Computed values

Re4Os5Pd (space group Amm2), no spin; r2SCAN; bulk modulus B 395 GPa
RbAs3O4Cl2 (space group P1); r2SCANh; net spin moment 0.00 μ_B/atom
chromium ditelluride (CrTe2) (space group Fd-3m, cubic); PBE; energetic preference for ferromagnetism over the lowest-lying alternative ordering 11.3 meV per magnetic atom
r-boron monosulfide (space group R-3m, rhombohedral); r2SCAN; heat of formation -0.47 eV atom⁻¹
Rb3CaY3Se7 (space group R3m, rhombohedral); r2SCAN+rVV10; heat of formation -2.05 eV atom⁻¹
L12 zirconium trialuminide (space group Pm-3m, cubic); PBE; cell volume per atom 17.3 Å3/atom [experiment: ZrAl3 (I4/mmm): volume = 17.28 Å³/atom (diffraction)]
Heusler Co2ZrAl; r2SCAN; G-modulus 98 GPa; E-modulus 242 GPa
ThCu2As2 (space group P-3m1, trigonal); r2SCAN; cell volume per atom 19.8 Å3/atom
Li2CoO3 (space group C2/m), j: 0.3, double counting: following, kelvin: 600; PBEsol+DMFT at 600 K with J = 0.3 eV; magnetic-ion character at the poorer band edge in DMFT, set to 0 if gapless or if a wide band determines the gap 0.0 %
Y2CdSeS3 (space group R-3m, rhombohedral), gap: HSE06, wavelength: 589, thickness: 500; an independent-particle absorption spectrum (r2SCAN+D4, shifted to HSE06's gap); theoretical absorption onset offset E_onset − E_g 0.35 eV; spread in the absorption edge across light polarizations 0.98 eV; absorption coefficient at 589 nm 0.90 per μm; maximum theoretical power conversion efficiency (PCE) of a solar absorber layer 500 nm thick 15.2 %
RbAuS (space group P-6m2, hexagonal); r2SCAN+rVV10; heat of formation -0.71 eV atom⁻¹
Yb4Mg3Al (space group Im-3m); r2SCAN; net spin moment 0.07 μ_B/atom